Computed values

At the GGA-PBEsol level, YScGa2O6 (P21/c) shows a formation energy of -2.7 eV atom⁻¹.

According to GGA-PBEsol, TiSiO4 (I41md) has a volume per atom of 9 A^3/atom.

According to HSE06 hybrid DFT, Pb2TiSnO6 (lead titanium tin oxide) (P4/mmm) has a calculated E_gap of 3.1 eV.

According to PBE0@PBE, a 2D sheet of WO2 (tungsten oxide) has a VBM depth below vacuum of 7.0 eV.

As measured, SiC (24-layer polytype, R3m) has a volume of 10.37 Å³/atom (diffraction). At the PET-OMAD-S (machine-learned potential) level, SiC (R-3m) shows a volume per atom of 11 A^3/atom.

Measurements on CdSnO3 (perovskite structure, Pnma) find a longitudinal speed of sound of 6.33 km/s (polycrystal) and a transverse speed of sound of 3.38 km/s (polycrystal). At the SevenNet-l3i5 (machine-learned potential) level, CdSnO3 (cadmium tin oxide) (R32) shows an elastic stiffness constant C44 of 42.69 GPa, a Poisson's ratio νH in the Hill approximation of 0.360, a longitudinal sound velocity vl (polycrystalline) of 5.338 km s⁻¹, a polycrystalline shear wave velocity of 2.494 km s⁻¹ and a Debye characteristic temperature from elastic data of 350.8 K.

At the PBE+SOC level, a 2D sheet of Zr2S3Se (same cell size and shape as Sn2S3Se) shows a VBM depth below vacuum of 6.0 eV.

At the rSCAN level, TaNbP2 (tantalum niobium phosphide) (P-6) shows a mean density of states in a window of roughly ±0.4 eV centred on EF of 0.366 states/eV per atom.

According to MACE-MPA-0 (machine-learned potential), Bi4PO4Br (C2/m) has a formation energy of -1.0 eV atom⁻¹.

At the GGA-PBE level, Hf2Ta3C5 (hafnium tantalum carbide) (C2/m) (same cell size and shape as Ti2Ta3C5) shows a mean density of states in a window of roughly ±0.2 eV centred on EF of 0.253 states/eV per atom.

At the PET-OMat-S (machine-learned potential) level, MgMnSeTe (Pm) (+2% uniaxial strain along [001]) shows a volume per atom of 23 A^3/atom.

According to MACE-MPA-0 (machine-learned potential), RhCuAl intermetallic (P3m1) has an elastic stiffness constant C44 of 53.23 GPa.

At the GGA-PBEsol level, Zr6CN5 (C2/m) shows a ⟨dNN⟩ (Zr site, 6-fold coordination) of 2.288 angstrom.

According to SevenNet-l3i5 (machine-learned potential), KBa4Sb3O (I4/mcm) (ε_biax = -1.5% in the (010) plane) has an energy difference ΔE with respect to the unstrained lattice of 2.169 meV per atom and an average in-plane stress (σxx + σyy)/2 (tensile > 0) of -0.621 GPa.

According to MACE-MPA-0 (machine-learned potential), VNbO4 (vanadium niobium oxide) (I-4m2) has a volume per atom of 13 A^3/atom.

According to GGA-PBEsol, Na3SbS3 (R3c) has a volume per atom of 22 A^3/atom.

At the GGA-PBEsol level, a 2D sheet of HfSSe (same cell size and shape as MoSSe) shows a mean distance to the closest neighbouring atom of 2.493 angstrom, a thickness excluding van der Waals radii of 3.692 angstrom and a ⟨dNN⟩ (Hf site, 6-fold coordination) of 2.543 angstrom.

At the MACE-MPA-0 (machine-learned potential) level, CaZn6O7 (calcium zinc oxide) (Imm2) shows a K0 of 115 GPa.

As measured, Cd (P63/mmc) at ambient pressure has a band gap of 0 eV (a metal, no gap). According to PW91, hcp Cd (P = 4.5 GPa) has a calculated E_gap of 0.0 eV.

According to rev-vdW-DF2, NbW3Se5Te3 (Cm) ((100) in-plane biaxial strain of +3%, no out-of-plane cell relaxation) has an energy difference ΔE with respect to the unstrained lattice of 22.76 meV per atom and an average in-plane stress (σxx + σyy)/2 (tensile > 0) of 4.913 GPa.

According to r2SCAN meta-GGA, CrSn2 intermetallic (Fddd) (remark: not the ground state) has a mean density of states in a window of roughly ±0.4 eV centred on EF of 0.578 states/eV per atom, a spin polarization near EF of -0.93 % and a highest spin moment of any atom of 3.244 μ_B.

According to vdW-DF-cx, a sheet of SnPt2S2Te3Se (-1.2% uniaxial strain along a shortest lattice vector) (remark: doubtful) has an E_vac − E_CBM of 4.3 eV.

Experiment gives unstrained YPtSb (F-43m) a volume of 23.05 Å³/atom (diffraction). At the GGA-PBE level, YPtSb (F-43m) (-2% biaxial strain in the (001) plane) shows a volume per atom of 24 A^3/atom.

At the MACE-MPA-0+D3(BJ) (machine-learned potential) level, Zn2SnSiO6 (R3) (remark: without LO-TO splitting) shows an ω_max(Γ) of 677 cm-1.

In experiments on GaP (F-43m) at ambient pressure, the bulk modulus is 88.7 GPa. According to GGA-PBEsol, GaP (gallium phosphide) (P = 4 GPa) has a K0 of 102 GPa.

According to DFT-LDA, PbSi3 (lead silicide) (R3m) (remark: without LO-TO splitting) has an ω_max(Γ) of 467 cm-1.

According to DFT-LDA, In2AlAsSb2 (F222) (ε_biax = -3% in the (001) plane) has a mean density of states in a window of roughly ±0.2 eV centred on EF of 0.407 states/eV per atom.

According to PBE+D3(BJ), MnReS4 (manganese rhenium sulfide) (P-1) ([001] axis strained uniaxially by -1.5%) (remark: doubtful) has a directionally averaged hole effective mass (harmonic mean) of 1.402 m_e.

According to GGA-PBE, Ag2CdPb intermetallic (Pmm2) has a volume per atom of 22 A^3/atom.

According to rigid-ion Morse (force field), Mg2SnGeO6 (Cm) (ε_biax = -1% in the (100) plane) has an energy difference ΔE with respect to the unstrained lattice of 1.519 meV per atom and an average in-plane stress (σxx + σyy)/2 (tensile > 0) of -2.045 GPa.

At the vdW-DF-C09 level, SnBi4Te7 (tin bismuth telluride) (P-3m1) ((0001) in-plane biaxial strain of +3.6%, no out-of-plane cell relaxation) (remark: doubtful: the gap is so narrow that the bands may be inverted) shows a directionally averaged hole effective mass (harmonic mean) of 0.125 m_e.

At the DFT-LDA level, a 2D sheet of GeBi2Se2Te2 shows a formation energy of -0.2 eV atom⁻¹.